Simulation summary

formula & space group & system & lab value & method & remark & result \\
\hline
LaPdGa2 & Cmmm & uniaxially strained by -1% along [001] & - & MACE-MPA-0 (machine-learned potential) & - & strain energy per atom 0.419 meV per atom; longitudinal stress in uniaxial tension (+) or compression (−) -0.607 GPa \\
TaWCo6 & P-6m2 & uniaxially strained by +2.4% along [11-20] & - & DFT (LDA) & - & calculated energy band gap 0.00 eV \\
Nb2W2MoS10 & - & sheet & - & DFT-PBEsol & - & calculated energy band gap 0.00 eV \\
Cd2HgSSe2 & I-4m2 & - & - & Stillinger-Weber (force field) & - & lowest q = 0 optical phonon frequency ν_opt (minus sign if imaginary) 68.55 cm⁻¹ \\
Mn2FePtNi12 & Pmmm & - & - & PET-OMat-S (machine-learned potential) & - & ΔHf -0.10 eV per atom \\
FeCo2Ni & P4/mmm & - & - & DFT (LDA) & - & N(E) within ~0.2 eV of EF 1.079 states/eV per atom; DOS spin polarization near EF -35.77 %; highest spin moment of any atom 2.467 μ_B \\
CaV2O4 & Pnma & - & a = 9.2, b = 3.01, c = 10.66 Å (diffraction, on the paper's own axes) & PBE+U & - & lattice parameter a 9.284 Å; lattice constant b 3.097 Å; lattice parameter c 10.82 Å \\
YInN2 & I4/mmm & - & - & DFT (LDA) & doubtful: it includes the strain energy of another functional's geometry & energy relative to the P4/nmm ordering 20.84 meV per atom \\
ordered Ge0.5Si0.5P & P3m1 & - & - & optB88-vdW & doubtful & conduction-band effective mass 0.34 m0 \\
MgAgAs-type LuNiSb & - & - & - & DFT-PBEsol & - & G_VRH 68.49 GPa; Young's modulus (Voigt–Reuss–Hill average) 169.8 GPa; elastic stiffness constant C11 216.4 GPa; elastic stiffness constant C12 54.84 GPa; elastic stiffness constant C44 61.34 GPa \\
Hg2Cd2S3Se & P3m1 & - & - & PBEsol+D3(BJ) & - & calculated energy band gap 0.00 eV \\
LaGe2NbO6 & Amm2 & - & - & DFT-PBE & doubtful & conduction-band effective mass 0.94 m0 \\
Al4Sb3Bi & Cm & at the lattice parameters of Ga4Sb3Bi & - & DFT-PBEsol & - & average nearest-neighbour interatomic distance 2.658 Å; mean Al-site bond distance (CN = 4) 2.669 Å \\
MgCd2Zn5Se8 & P3m1 & - & - & SevenNet-0 (machine-learned potential) & without LO-TO splitting & highest phonon wavenumber at q = 0 (without LO–TO splitting) 277 cm⁻¹ \\
AuZr2 & I4/mmm & at the lattice parameters of CuZr2 & - & DFT-PBEsol & - & mean Fermi velocity ⟨vF⟩ 4.728 10⁵ m/s \\
KCuVN2 & P-4m2 & (001) biaxial strain, ε = -1.5% & - & DFT-r2SCAN & doubtful & net spin moment 0.20 μB/atom \\
PtCo3Si4 & Amm2 & - & - & DFT-PBEsol & - & longest Co–X distance (X = first-shell neighbor) 2.930 Å \\
YScInN3 & P3m1 & - & - & DFT-PBEsol & - & elastic stiffness constant C33 343.7 GPa; elastic stiffness constant C44 88.84 GPa; polycrystalline Poisson's ratio ν (Hill average) 0.260; longitudinal wave velocity of the polycrystalline aggregate 7.153 km s⁻¹; transverse wave speed cT in a polycrystalline solid 4.071 km s⁻¹; Debye temperature from elastic constants 578.3 K \\
cubic ReO3 & - & +2% axial strain along [001] at fixed cross-section & - & MACE-MPA-0 (machine-learned potential) & without LO-TO splitting & highest phonon wavenumber at q = 0 (without LO–TO splitting) 683 cm⁻¹ \\
TiTaGeSi3 & C222 & -4.5% (010) biaxial strain, out-of-plane dimension fixed & - & DFT-r2SCAN & - & N(E) within ~0.4 eV of EF 0.257 states/eV per atom; strain energy per atom 105.9 meV per atom; average in-plane stress (tensile positive) -28.64 GPa \\
trigonal Te & - & +2% axial strain along [1-100] at fixed cross-section & unstrained Te (hexagonal, P3121): band gap = 0.33 eV & DFT-HSE06 & - & calculated energy band gap 0.40 eV \\
AlBN2 & Pmma & pressure: 3 GPa & - & DFT (LDA) & - & conduction-band effective mass 0.53 m0 \\
Bi2Te2Se & R-3m & (0001) biaxial strain, ε = -4.5% & - & PBE+D3(BJ) & - & ε⊥ (normal to the (0001) plane) 4.981 % \\
GeSb2Te4 & R-3m & - & - & DFT-PBEsol & - & calculated energy band gap 0.00 eV \\
anatase TiO2 & I41/amd & -2% uniaxial strain along [001] & unstrained TiO2 (anatase, I41/amd): band gap = 3.2 eV (bulk value) & DFT-PBE & - & calculated energy band gap 2.07 eV \\
HfZr5N6 & Cm & - & - & DFT-PBEsol & - & N(E) within ~0.4 eV of EF 0.257 states/eV per atom \\
Hf2VNbSi4 & Pmmm & - & - & PET-MAD-S 1.6 (machine-learned potential) & without LO-TO splitting & highest phonon wavenumber at q = 0 (without LO–TO splitting) 377 cm⁻¹ \\
rock-salt SnTe & Fm-3m & - & shear modulus = 19.7 GPa (ultrasonic pulse echo), Young's modulus = 51.2 GPa (ultrasonic pulse echo), C11 = 109.3 GPa (298 K), C12 = 7.5 GPa (298 K), C44 = 11.72 GPa (298 K), Poisson's ratio = 0.3 (ultrasonic pulse echo) & AM05 & - & G_VRH 29.90 GPa; Young's modulus (Voigt–Reuss–Hill average) 73.54 GPa; elastic stiffness constant C11 131.9 GPa; elastic stiffness constant C12 2.09 GPa; elastic stiffness constant C44 16.73 GPa; polycrystalline Poisson's ratio ν (Hill average) 0.230 \\
MnCoNi6 & C2/m & (001) biaxial strain, ε = +0.5% & - & DFT-PBE & - & longest Co–X distance (X = first-shell neighbor) 2.518 Å; ε⊥ (normal to the (001) plane) -0.467 % \\
BaSrTi2O6 & Fm-3m & - & Ba0.5Sr0.5TiO3 (alloy, Pm-3m): optical gap = 3.96 eV (film) & DFT-PBEsol & doubtful: the cells may differ in a second way, such as a distortion that only some of them made, so their differences needn't come from the stated change & calculated energy band gap 1.81 eV \\
bcc Ta & - & - & volume = 18.06 Å³/atom (diffraction) & LAK & - & atomic volume 19.0 Å³ per atom \\
RhAuPb4 & I422 & - & - & DFT-PBEsol & - & N(E) within ~0.2 eV of EF 0.541 states/eV per atom \\